{"formula": "SmK₃As₂S₈", "sg": "C2/c", "xc": "vdW-DF2", "E_form [eV atom⁻¹]": -1.0}
{"formula": "cotunnite-type PbBr₂", "xc": "BLYP", "volume [Å^3/atom]": 61, "lab value": "volume = 30.32 Å³/atom (diffraction)"}
{"formula": "InSb-I", "xc": "r²SCAN+D3", "isotropic shear modulus [GPa]": 22.8, "aggregate Young's modulus [GPa]": 58.6, "ν_iso": 0.285, "elastic modulus C11 [GPa]": 65.5, "elastic modulus C12 [GPa]": 35.4, "elastic modulus C13 [GPa]": 35.4, "lab value": "shear modulus = 24.2 GPa (zincblende, isotropic polycrystal average), Young's modulus = 61.9 GPa (zincblende, isotropic polycrystal average), Poisson's ratio = 0.298 (isotropic average of measured elastic constants), C11 = 67.2 GPa (single crystal, 298 K, adiabatic), C12 = 36.7 GPa (ZnS type, single crystal, adiabatic)"}
{"formula": "SnNb2O6", "sg": "C2/c", "xc": "vdW-DF2", "lattice constant a [Å]": 17.610, "lattice parameter b [Å]": 4.999, "unit cell dimension c [Å]": 5.769, "β [deg]": 91.89, "lab value": "SnNb2O6 (C2/c): a = 17.12 Å (film, 20 nm, X-ray diffraction, on the paper's own axes)"}
{"formula": "B2 NiTi", "xc": "r²SCAN0", "magnetic moment per atom [Bohr magnetons per atom]": 1.0}
{"formula": "D022 Ni₃V", "xc": "AM05", "volume [Å^3/atom]": 11, "lab value": "volume = 11.14 Å³/atom (diffraction)"}
{"formula": "IrGe", "sg": "Pnma", "xc": "vdW-DF2", "E_form [eV atom⁻¹]": -0.2, "lab value": "formation enthalpy = -66.2 kJ/mol (by direct synthesis calorimetry)"}
{"formula": "ReB₄", "sg": "P6₃/mmc", "xc": "BEEF-vdW", "elastic modulus C33 [GPa]": 996, "elastic modulus C44 [GPa]": 170, "elastic modulus C66 [GPa]": 222}
{"formula": "Cd₂SrSb₂", "sg": "P-3m1", "xc": "BLYP", "volume [Å^3/atom]": 34, "lab value": "volume = 30.04 Å³/atom (diffraction)"}
{"formula": "α-Fe₂O₃", "xc": "PBE", "theoretical direct gap E_g^dir [eV]": 0.58, "lab value": "smallest direct gap = 2.58 eV (corundum, photoelectrochemical spectral response)"}
{"formula": "EuRu4Sb12", "sg": "Im-3", "xc": "revPBE", "lattice constant a [Å]": 9.444, "lab value": "a = 9.282 Å (X-ray diffraction)"}
{"formula": "Ni₁₃Nd₃B₂", "sg": "P6/mmm", "xc": "LAK", "remark": "in its own antiferromagnetic order; 4f moments left out", "magnetic moment per atom [Bohr magnetons per atom]": 0.0, "lab value": "Ni13Nd3B2 (phase not stated): saturation moment per atom = 0.381 μB (4.2 K, at 9 T)"}
{"formula": "In₂Zn₃S₆", "sg": "P3m1", "xc": "r2SCAN", "cohesive energy [eV atom⁻¹]": 3.24}
{"formula": "InSb₂Se₄Br", "sg": "C2/m", "case": "geometry optimized at the r²SCAN+rVV10 level", "xc": "G0W0 from PBE", "theoretical direct gap E_g^dir [eV]": 1.68, "lab value": "band gap = 1.35 eV (UV-vis diffuse reflectance)"}
{"formula": "TiCoO₃", "sg": "R-3", "xc": "revPBE+D3", "remark": "D3 may have made this false", "spin moment per Co atom [μB]": 2.43, "lab value": "ordered moment = 3.08 μB (for Co, at 1.5 K, by neutron diffraction, on a powder)"}
{"formula": "Ga₂Ru", "sg": "Fddd", "xc": "PBE+D3", "volume [Å^3/atom]": 14}
{"formula": "LiGaO2", "sg": "Pna21", "case": "on the r2SCAN structure", "xc": "r²SCAN0", "theoretical direct gap E_g^dir [eV]": 6.19, "lab value": "band gap = 5.2 eV"}
{"formula": "La4Cu6MnS10", "sg": "P-1", "xc": "PBE", "remark": "in its own antiferromagnetic order", "magnetic moment per atom [Bohr magnetons per atom]": 0.0}
{"formula": "TlAsS2", "sg": "P21/c", "xc": "r²SCAN-L", "theoretical direct gap E_g^dir [eV]": 1.89, "lab value": "band gap = 2.25 eV (lorandite, single crystal, polarized optical spectroscopy)"}
{"formula": "rock-salt KBr", "sg": "Fm-3m", "xc": "r²SCAN+rVV10", "highest Γ-point phonon frequency including LO-TO splitting [cm-1]": 167, "zone-center LO phonon frequency [cm-1]": 167, "lab value": "zone-centre LO phonon = 166 cm⁻¹"}
{"formula": "MnBi₂Te₄", "sg": "R-3m", "xc": "AM05", "lattice constant a [Å]": 4.281, "unit cell dimension c [Å]": 41.331, "lab value": "a = 4.324, c = 40.888 Å (295 K, X-ray powder diffraction)"}
{"formula": "wurtzite-stannite Cu2CdGeS4", "sg": "Pmn21", "xc": "r²SCAN-L", "theoretical direct gap E_g^dir [eV]": 0.58, "lab value": "band gap = 2.05 eV (orthorhombic wurtzite-like, quoted from earlier experiment)"}
{"formula": "SnCsI₃", "sg": "Pnma", "xc": "r²SCAN0", "remark": "it relaxed far from the starting structure", "E_form [eV atom⁻¹]": -1.1}
{"formula": "Sc₅Ge₃", "sg": "P6₃/mcm", "xc": "PBE+D3", "lattice constant a [Å]": 7.875, "unit cell dimension c [Å]": 5.802, "lab value": "a = 7.94, c = 5.88 Å (hexagonal)"}
{"formula": "Be2SiO4", "sg": "R-3", "xc": "PET-OMat (a learned potential that was trained on PBE), at its own relaxed structure and not DFT's", "E_form [eV atom⁻¹]": -2.8, "lab value": "formation enthalpy = -2149.3 kJ/mol, or -3.1823 eV/atom (phenacite, 298 K)"}
{"formula": "trippkeite (CuAs₂O₄)", "xc": "vdW-DF2, Reuss's bound, as under hydrostatic pressure", "bulk modulus K [GPa]": 22}
{"formula": "sulvanite VCu₃S₄", "sg": "P-43m", "xc": "B3LYP", "remark": "without LO-TO splitting", "highest-frequency Γ mode without LO–TO splitting [cm-1]": 445}
{"formula": "K3Nb2AsSe11", "sg": "Cc", "xc": "revTPSS", "E_form [eV atom⁻¹]": -0.8}
{"formula": "FeGeO₆H₆", "sg": "P1", "xc": "r²SCAN+rVV10", "magnetic moment per atom [Bohr magnetons per atom]": 0.1}
{"formula": "Pd2TiIn", "sg": "Fm-3m", "xc": "r2SCAN", "E_form [eV atom⁻¹]": -0.6}
{"formula": "zinc-blende CdTe", "sg": "F-43m", "xc": "HSEsol", "static relative permittivity": 10, "lab value": "static permittivity = 10.5 (300 K)"}
{"formula": "cubic SrCl₂", "xc": "revPBE+D3", "zone-center transverse-optic mode frequency ω_TO [cm-1]": 136, "lab value": "zone-centre TO phonon = 148 cm⁻¹ (fluorite, 298 K)"}